First-principles data

TiCrSe4 [P2/m, #10]
functional: r²SCAN
heat of formation: -0.97 eV atom⁻¹

B-phase vanadium(IV) oxide
functional: r2SCAN+U
bulk modulus: 178 GPa
experiment: VO2 (C2/m): bulk modulus = 129.1 GPa (nanostructure, X-ray diffraction in a diamond anvil cell)

Zn3Ta [Pm-3m, #221]
functional: r²SCAN
shear elastic modulus: 83 GPa
Young's modulus: 210 GPa

Ni2Th3B2C3(1 1 0) slab [I4/mmm, #139], no spin
functional: r²SCAN
γ_surf: 1.38 J/m^2

VMg2O4 [I41/amd, #141]
functional: r2SCANh
theoretical min. direct gap: 1.57 eV
ρ_calc: 3.80 g/cc
energy above the convex hull of competing phases: 46 meV/atom
experiment: VMg2O4 (spinel, Fd-3m): density = 3.66 g/cm³ (X-ray density)

chromium monogermanide(2 0 1) slab [P213, #198]
functional: r²SCAN
γ_surf: 1.10 J/m^2

ZnNi3La4 [Pmm2, #25]
functional: r²SCAN
average volume per atom: 24.0 Å³ per atom

Au8Rh [I4/mmm, #139]
functional: r²SCAN
heat of formation: 0.06 eV atom⁻¹

AgLi3Cl4 [Pmn21, #31]
functional: r²SCAN
shear elastic modulus: 7 GPa
Young's modulus: 19 GPa

Y3Ni3Ga8 [Cm], (001) surface, no spin
functional: GGA-PBEsol
γ_surf: 1.32 J/m^2

GaY2P [Cmcm, #63]
functional: r²SCAN
ρ_calc: 4.90 g/cc
energy above the convex hull of competing phases: 12 meV/atom
E_coh: 4.92 eV atom⁻¹
density of states at the Fermi level: 0.41 per eV per atom

NaCuS2 [Cccm]
functional: HSE
theoretical min. direct gap: 1.00 eV

dinickel nitride [P4/mmm, #123]
functional: PBEsol+DMFT at 600 K with a fixed double counting, paramagnetic
theoretical paramagnetic-phase band gap from dynamical mean-field theory: 0.0 eV
mass enhancement m*/m from DFT+DMFT: 1.47
DMFT Sommerfeld coefficient per mole of formula units: 8.1 mJ/(mol K²)
largest equal-time local moment along one axis in DMFT: 1.10 μ_B
largest dynamically screened local magnetic moment along a single axis in the paramagnetic phase (DMFT): 0.17 μ_B

Ge5Se4S [C2/m]
functional: r2SCAN+rVV10
total magnetic moment per atom: 0.00 μB per atom

VY3O6 [Cmc21, #36]
functional: HSE
Young's modulus calculated with HSE06: 167 GPa
shear elastic modulus: 64.1 GPa
bulk modulus calculated with the HSE06 hybrid functional: 143 GPa

Ni2GeP(1 1 0) slab [Pbcm, #57], no spin
functional: r²SCAN
E_vac − E_F: 4.94 eV

Al9Fe2(1 1 1) slab [P21/c, #14]
functional: r²SCAN
E_vac − E_F: 4.11 eV

RuNdSr2O6 [Pc, #7]
functional: r²SCAN
ρ_calc: 5.99 g/cc
energy above the convex hull of competing phases: 36 meV/atom

Si2N3H [Cmc21]
functional: HSE
theoretical min. direct gap: 6.77 eV

Pt2La3Ca(1 0 0) slab [Pmc21, #26]
functional: r²SCAN
γ_surf: 0.70 J/m^2

Nb4Ra4O11 [P4/mmm, #123]
functional: r²SCAN
heat of formation: -2.83 eV atom⁻¹

RhFeS4 [P21/c, #14]
functional: r²SCAN
ρ_calc: 5.54 g/cc
energy above the convex hull of competing phases: 64 meV/atom
E_coh: 4.13 eV atom⁻¹
density of states at the Fermi level: 0.46 per eV per atom

LiMn2O4 [I41/amd]
functional: r²SCAN
heat of formation: -2.13 eV atom⁻¹
experiment: LiMn2O4 (Fd-3m): formation enthalpy = -1381 kJ/mol (298 K)

InNi3 [Pm-3m, #221]
functional: r²SCAN
heat of formation: -0.04 eV atom⁻¹
experiment: InNi3 (P63/mmc): formation enthalpy = -47.1 kJ/mol (at 298 K)